Computed values

Crystal  Space group  System  Functional  Remark  Result  experimental value
rhombohedral molybdenum disulfide  -  two-dimensional crystal, 1L  r²SCAN+rVV10  -  ionization energy 6.1 eV  MoS2 (2H monolayer, P63/mmc): ionisation energy 6.02 eV (monolayer, UPS)
Li4SrCTe  R3m, No. 160  (11-20) face, 4.3 Å thick film  DFT-PBE  -  mean distance to the nearest neighbour 2.325 Å; distance between the film's outermost nuclei 3.745 Å; shortest distance between two atoms 2.065 Å  -
AlSc2N3  Cmcm, No. 63  -  DFT-HSE06  -  calculated band gap 1.4 eV  -
rocksalt hafnium nitride  -  -  optB86b-vdW  -  volume 12 Å³/atom  volume 11.53 Å³/atom (diffraction)
HoBi  Fm-3m  (001) surface, 6.3 Å film  WC  doubtful: it includes the strain energy of another functional's geometry  surface energy 0.5 J/m2  -
InGaAlAs3  Imm2  (010) surface, 4.2 Å film  PET-OMat-S (machine-learned potential)  -  surface energy 0.5 J/m2  -
FeCSe3  R-3c  -  DFT-PBEsol  -  lattice constant a 5.758 Å; lattice constant c 16.75 Å  -
Sn2Si5Ge7  Cm, No. 8  aluminum-on-silicon substitution (site 3 of 5), site fraction 1/15  DFT-r2SCAN  doubtful  substitution energy -0.3 eV  -